Calculated properties

With PBE, we obtain for orthorhombic Pd₂GeSi in Pmc2₁ a calculated electronic band gap of 0.00 eV.
Calculations on tetragonal Ba₂TeSe in P4/mmm (1/1 superlattice) with r2SCANh yield a calculated electronic band gap of 2.48 eV.
Calculations on orthorhombic Cd₃STe₂ in Imm2 with HSE06@PBE yield a calculated electronic band gap of 1.29 eV.
With BLYP, we obtain for tetragonal ruthenium zinc tin germanide (Ru₄Zn₂SnGe) in P4/mmm (1/1 superlattice) a calculated electronic band gap of 0.00 eV.
Calculations on cubic perovskite CdCsBr₃ in Pm3̄m with PBEsol yield a calculated electronic band gap of 0.68 eV. As measured, CdCsBr3 (P63/mmc) has an optical gap of 4.1 eV (experimental value quoted from earlier work).
With HSE03, we obtain for a two-dimensional structure of GeBi₂SeTe₃ (bilayer, twist angle 180°, Se above subsurface Te) (remark: doubtful: the step to a band edge, which was taken from another method's bands, may not hold here) a calculated electronic band gap of 0.00 eV.
Calculations on YBiO2Cl2 in P4mm (1 + 1 superlattice) with PBE yield a calculated electronic band gap of 3.00 eV.
Calculations on a two-dimensional structure of Al₂TeSe with HSE06@PBE yield a calculated electronic band gap of 2.19 eV.